LuCuSi (P63/mmc): calculated and measured properties

Volume
- calculated, PBEsol: 16.89 Å³/atom
- calculated, BEEF-vdW: 17.72 Å³/atom
- calculated, r2SCAN+SOC: 17.31 Å³/atom
- calculated, PET-MAD-S 1.6 (machine-learned potential): 17.38 Å³/atom
- calculated, PBE: 17.63 Å³/atom
- calculated, SOGGA: 16.75 Å³/atom
- calculated, PET-OMAD-S (machine-learned potential): 16.91 Å³/atom
- calculated, SevenNet-0 (machine-learned potential): 17.57 Å³/atom
- calculated, r2SCAN: 17.36 Å³/atom
- calculated, MACE-MPA-0 (machine-learned potential): 17.35 Å³/atom
- calculated, HSE12s+SOC: 17.81 Å³/atom
- calculated, HSE06: 17.73 Å³/atom
- measured: 17.33 Å³/atom (diffraction)

Lattice constant a
- calculated, r2SCAN: 4.061 Å
- calculated, PBEsol: 4.065 Å
- measured: 4.13 Å (diffraction)

Lattice constant c
- calculated, PBEsol: 7.104 Å
- calculated, r2SCAN: 7.291 Å
- measured: 7.04 Å (diffraction)